crystal & space group & measured & method & result \\
\hline
rock-salt NbC & - & volume = 11.16 Å³/atom (diffraction) & GGA-PBE & V/N 11.2 Å3/atom \\
Ta3Al5 & Pmmm, #47 & - & LAK & DOS near E_F (about ±0.2 eV) 0.430 states/eV per atom \\